Computed values

Compound & Symmetry & Theory & Formation energy [eV/atom] & measured \\
\hline
L12 YPt3 & Pm-3m & HSE06, corrected for spin-orbit coupling & -1.06 & formation enthalpy = -347.6 kJ/mol (direct synthesis calorimetry) \\
chalcopyrite copper aluminum diselenide & - & BEEF-vdW & -0.63 & - \\
layered perovskite lanthanum dititanate & P2$_1$ & optB88-vdW & -3.65 & - \\
inverse Heusler GaCoFe$_2$ & - & RPBE & -0.13 & - \\
Li2Pt3B & P4332 & rVV10 & -0.55 & - \\
tetragonal calcium tungstate & I4$_1$/a & LAK & -2.97 & formation enthalpy = -1645.2 kJ/mol, or -2.8419 eV/atom (scheelite, 298.15 K) \\
B20 CoSi & P213 & r²SCAN+rVV10 & -0.50 & formation enthalpy = -24 kcal/mol (FeSi type) \\
NiAs-type PtSn & P63/mmc & PET-OMATPES (a learned potential that was trained on r²SCAN), at its own relaxed structure and not DFT's & -0.60 & formation enthalpy = -117 kJ/mol (give or take 0.022, at 298 K, by direct calorimetry) \\